Simulation summary

SnGe3O8 (Cmmm), ε_[001] = -3%, uniaxial | PBE | mean atomic volume: 10.4 Å3/atom
SnPt3Se8 (C2/m), +1% biaxial strain in the (100) plane | PBE+D3(BJ) | mean atomic volume: 21.1 Å3/atom
Pb4FeRuTa2O12 (I4/mmm) | MACE-MPA-0 (machine-learned potential) | mean atomic volume: 13.3 Å3/atom
NaPd2O3 (R-3m) | MACE-MPA-0 (machine-learned potential) | E_f: -0.89 eV atom⁻¹
Au2Na (Fd-3m) | LDA (VWN) | density of states N(E) averaged over approximately EF ± 0.2 eV: 0.244 states/eV per atom
PdSO (R3m) | PBE+D3(BJ) | mean atomic volume: 16.0 Å3/atom
PdPb4 (Ccce), ε_[010] = +1%, uniaxial | MACE-MPA-0 (machine-learned potential) | mean atomic volume: 28.7 Å3/atom
CdZnSe2 (Pmn21) | HSE06@PBE | computed minimum direct band gap: 1.542 eV [observed: CdZnSe2 (alloy, F-43m): band gap = 2.1 eV (experimental value quoted from Adachi's 2009 compilation)]
BaLaTi2O6 (Fm-3m), on the lattice of BaLaFe2O6 | LDA | average nearest-neighbour interatomic distance: 2.058 Å | average distance from the Ti site to its 6 nearest neighbors: 1.900 Å
La3Re2O10 (C2/m), (001)-plane biaxial strain: -1.5% | PBE | DOS spin polarization near EF: 8.13 % | max. atomic spin moment ms: 0.213 μ_B | E(ε) − E(0): 3.748 meV atom⁻¹ | average in-plane normal stress (+ tensile, − compressive): -2.723 GPa
CdHgCa2S4 (P3m1) | revPBE | me*: 0.17 m0
FeCoSi4 (R-3m), +1.2% biaxial strain in the (0001) plane | PBEsol (remark: doubtful) | E(ε) − E(0): 2.818 meV atom⁻¹
Li2BiAsCl12 (P-1) | HSE06@PBE | computed minimum direct band gap: 1.511 eV
GeSc2Sb2Te7 (P-3m1) | PBE | computed band gap: 0.00 eV
Li2AgAu (Fm-3m) | PET-OMat-S (machine-learned potential) | E_f: -0.41 eV atom⁻¹
Sr2MnVO6 (C2/m) | r2SCAN | magnetic moment: 0.00 μ_B/atom